In4Se3S in P3m1; PET-OMat-S+D3(BJ) (machine-learned potential) (remark: without LO-TO splitting); highest optical phonon frequency at Γ 258 cm⁻¹
MgPbSe2 in P3m1; PET-OMat-S (machine-learned potential) (remark: without LO-TO splitting); highest optical phonon frequency at Γ 248 cm⁻¹
Ag3In in P-3m1, +2.4% biaxial strain in the (0001) plane; LDA (remark: without LO-TO splitting); highest optical phonon frequency at Γ 193 cm⁻¹
Ga2TeSe in P-6m2, at 4 GPa; MACE-MPA-0+D3(BJ) (machine-learned potential) (remark: without LO-TO splitting); highest optical phonon frequency at Γ 298 cm⁻¹
YGaAlN3 in P3m1; GGA-PBEsol (remark: without LO-TO splitting); highest optical phonon frequency at Γ 751 cm⁻¹
orthorhombic perovskite sodium tantalate in Pnma, at 4 GPa; GGA-PBEsol (remark: without LO-TO splitting); highest optical phonon frequency at Γ 952 cm⁻¹
B1 scandium nitride; GGA-PBE (remark: without LO-TO splitting); highest optical phonon frequency at Γ 283 cm⁻¹ [lab value: ScN (Fm-3m): highest zone-centre phonon 340.7 cm⁻¹ (film, spectroscopic ellipsometry)]
Ir4GeSi3 in R3; PET-OMat-S (machine-learned potential) (remark: without LO-TO splitting); highest optical phonon frequency at Γ 328 cm⁻¹